First-principles data

tetragonal CaAuAg3 (I4mm); PET-OMat-S (machine-learned potential); E_form -0.3 eV per atom
BSe (P-3m1), on the lattice of BS; LDA; calculated E_gap 1.8 eV
tetragonal HfTi2AlB (P4/mmm); PET-MAD-S 1.6 (machine-learned potential); volume 16 A^3/atom
tetragonal Sc2FeCuCo4C2 (I4/mmm); r²SCAN (remark: doubtful: the cells may be in different spin or electronic states, so their differences needn't come from the stated change); volume 11 A^3/atom
orthorhombic AlBN2 (Pmn21), under 12 GPa; PBEsol; volume 8 A^3/atom
LaCu2Zn2 (I4/mmm); r2SCAN+D3(BJ); volume 18 A^3/atom
orthorhombic Ca2ZnO3 (Immm); BEEF-vdW; K0 98 GPa
trigonal Na3In3SeS5 (P31m), under 0.5 GPa; r²SCAN; volume 21 A^3/atom
orthorhombic Pb2Sb2O4BrCl (Amm2); LDA; calculated E_gap 1.9 eV
tetragonal Rb2NaInF6 (I4/m), (110) in-plane biaxial strain of +2.4%; r²SCAN (remark: doubtful); static dielectric constant ε0 9
SbSeCl (P63mc); PBEsol+D3; calculated E_gap 0.8 eV
rhombohedral B2PSb (R3m), +2% strain applied along the [11-20] axis; LDA; lowest zone-center optical phonon frequency (negative if imaginary) 86.31 cm-1
tetragonal Fr2NbSeBr5 (I4mm); r2SCAN+D3(BJ)-ATM; volume 36 A^3/atom
ZnScTlSSe3 (P1); SevenNet-l3i5 (machine-learned potential); modulus of rigidity (Hill average) 9.05 GPa; Hill-averaged Young's modulus 23.80 GPa; ν (Hill average) 0.316; vL (polycrystal) 2.628 km s⁻¹; transverse acoustic velocity vT in polycrystalline form 1.364 km s⁻¹; elastic-constant Debye temperature TD 148.8 K
SrPdAg4 (P-6m2); HSE06; volume 21 A^3/atom
orthorhombic Zr2RuSi2 (Immm), +1% strain applied along the [001] axis; AM05; volume 17 A^3/atom
monoclinic InAlGa2S6 (Cm); LDA; volume 19 A^3/atom
monoclinic Sr3Ca3Pt3AgAu2 (C2); PBEsol; E_form -0.7 eV per atom
KTaO3 (Pm-3m), +1.2% shear strain between [110] and [001]; PBEsol+SOC; calculated minimum direct band gap 2.423 eV; vs experiment: unstrained KTaO3 (Pm-3m): smallest direct gap 4.15 eV (295 K, spectroscopic ellipsometry)
rhombohedral Ba2TeI2 (R-3m); HSE06; calculated E_gap 3.4 eV
rhombohedral In2Al5As4Bi3 (R3m), -1.6% strain applied along the [1-100] axis; r²SCAN; energy relative to the unstrained structure 1.717 meV/atom; σ (uniaxial, tension positive) -1.208 GPa
RbCoF6 (R-3m), on the lattice of RbIrF6; r²SCAN (remark: without LO-TO splitting); highest optical phonon frequency at Γ 671 cm-1
orthorhombic ScMoN3 (Ama2), (100) in-plane biaxial strain of +1.5%; r2SCAN+rVV10; energy relative to the unstrained structure 3.492 meV/atom; average of the two in-plane principal stresses (tension taken as positive) 2.726 GPa
trigonal Mg2TiO4 (P-3m1); MACE-MPA-0 (machine-learned potential); volume 12 A^3/atom
trigonal Cu2Pt3 (P-3m1); r²SCAN; crystallographic density Dx 15.90 g/cc; mean nearest-neighbour distance 2.498 Å; length of lattice vector a 4.117 Å; c-axis length 5.069 Å; Pt-site bond distance averaged over the first neighbor shell 2.690 Å
trigonal TiW2O8 (P-3m1); PET-OMat-S+D3(BJ) (machine-learned potential) (remark: doubtful: the cell is unstable against strain in DFT); modulus of rigidity (Hill average) 10.66 GPa; Hill-averaged Young's modulus 29.74 GPa; elastic tensor component C11 118.9 GPa; elastic tensor component C12 63.20 GPa; elastic tensor component C13 27.22 GPa; elastic tensor component C33 39.90 GPa
monoclinic Ca2Sn3PbTe6 (C2); PBEsol (remark: doubtful: it relaxed to a cell whose proportions differ from the given one's by over 8%); directionally averaged hole effective mass (harmonic mean) 0.104 mₑ; modulus of rigidity (Hill average) 25.26 GPa; Hill-averaged Young's modulus 63.67 GPa; Γ-point frequency of the computational cell's topmost phonon branch 172.9 cm-1; energy relative to the composition-weighted average of CaPb2Te3 and CaSn2Te3 in their Immm forms 0.865 meV/atom; ν (Hill average) 0.260
triclinic Cs2Ga2BrCl5 (P1), biaxially strained by +2% in the (001) plane, cell otherwise fixed; HSE06; calculated minimum direct band gap 4.769 eV
tetragonal Zr2CuSn (P4/mmm), in the unit cell of Ti2CuSn; LDA (remark: doubtful); mean Fermi velocity ⟨vF⟩ 3.612 10⁵ m/s
monoclinic RhInBr6 (C2); HSE06+D3; crystallographic density Dx 4.867 g/cc; mean nearest-neighbour distance 2.504 Å; length of lattice vector a 6.589 Å; unit-cell edge length b 11.38 Å; c-axis length 6.682 Å; interaxial angle β in the conventional cell 108.3 deg
rhombohedral TaSe2 (R-3m), (0001) in-plane biaxial strain of +2%; optB88-vdW; density of states N(E) averaged over approximately EF ± 0.2 eV 0.651 states/eV per atom; mean Fermi velocity ⟨vF⟩ 4.218 10⁵ m/s; energy relative to the unstrained structure 8.525 meV/atom; average of the two in-plane principal stresses (tension taken as positive) 2.760 GPa
monoclinic AuBO2 (C2/c); rVV10; E_form -1.4 eV per atom